Computed values

K2Sn2AsSb (P3m1), under uniaxial strain of +2% in the [1-100] direction, other dimensions fixed by PBE (remark: doubtful: the gap is so narrow that the bands may be inverted) → harmonic mean of the directional hole effective masses 0.353 m₀
diindium trisulfide (R-3m), (0001) in-plane biaxial strain of +1.5% by LDA → volume per atom 21.5 A^3/atom; vs measured: unstrained In2S3 (R-3c): volume = 21.83 Å³/atom (diffraction)
hafnium(IV) oxide (Pca21), (010) in-plane biaxial strain of +2.4% by PET-OMat-S (machine-learned potential) → volume per atom 11.6 A^3/atom; vs measured: unstrained HfO2 (P21/c): volume = 11.53 Å³/atom (diffraction)
Ga2PAs (P3m1) by PBE+D3 → calculated electronic band gap 0.66 eV; vs measured: GaP0.5As0.5 (alloy, F-43m): band gap = 2.05 eV
B2 PtAl (Pm-3m), -1.5% biaxial strain in the (001) plane by r2SCAN → N(E) within ~0.2 eV of EF 0.323 states/eV per atom, energy relative to the unstrained structure 0.894 meV per atom, mean in-plane stress σ∥ (positive = tensile) 0.097 GPa
stannite Cu2HgSiTe4 (I-42m), under uniaxial strain of +1.5% in the [110] direction, other dimensions fixed by r2SCAN → energy relative to the unstrained structure 1.631 meV per atom, uniaxial stress (+ tensile, − compressive) 1.136 GPa
CsCl-type AuLi (Pm-3m), on the lattice of AuZn by r2SCAN → N(E) within ~0.2 eV of EF 0.215 states/eV per atom, average electron speed at the Fermi level 11.90 10⁵ m/s, C11 43.86 GPa, C12 47.94 GPa, C44 36.27 GPa
LaYAl2O6 (I-42m) by LDA (remark: doubtful: it includes the strain energy of another functional's geometry) → formation energy -3.69 eV atom⁻¹
Zr8CN7 (C2/m) by PBE → bulk elastic modulus 246 GPa
Sn4Ge3Si5 (Cm), (010) in-plane biaxial strain of -1% by LDA → unit-cell edge length a 11.25 Å, b 4.129 Å, c 13.56 Å, ρ 4.392 g/cm^3, mean nearest-neighbour distance 2.416 Å, shortest Si–neighbor distance in the first coordination shell 2.286 Å
W2Sn2SeTe7 (Pm) by LDA → calculated electronic band gap 0.00 eV
NaCuO (I4/mmm), -1% biaxial strain in the (001) plane by PBEsol → calculated electronic band gap 1.26 eV